Calculated properties

When Co2FeSi (Fm-3m) is measured, the ordered moment is 2.6 μB (L2_1 full Heusler, for Fe, 300 K, XMCD at L2). According to r²SCAN+rVV10, L21 Co2FeSi has a mean density of states in a window of roughly ±0.4 eV centred on E_F of 0.319 states/eV per atom, a spin polarization near E_F of -13.68 % and a maximum local spin moment of 3.115 μB.